Simulation summary

PBEsol gives the (311) facet of elemental chromium [Im$\bar{3}$m] (8.9 Å thick) a work function of 4.12 eV. When Cr (Im-3m) is measured, the work function is 4.5 eV.

PBEsol gives a neutral Hf vacancy in HfZr4Ag [P4/mmm] (24-atom cell, from the pure elements) a defect formation energy of 2.27 eV.

HSE06 gives neutral O$_{\mathrm{i}}$ in Cl$_4$CrLi$_2$ [C2/c] (28-atom host supercell) (remark: not the ground state; doubtful) a computed largest energy gap near the Fermi level of 2.104 eV.

PBEsol gives neutral V$_{\mathrm{Si}}$ (site 4 of 9) in ordered Sn$_{0.4375}$Si$_{0.5625}$ [Cm] (48-atom supercell, Si-rich conditions) (remark: doubtful: a label or description may not fit the structure that was computed) a defect formation energy of -0.42 eV.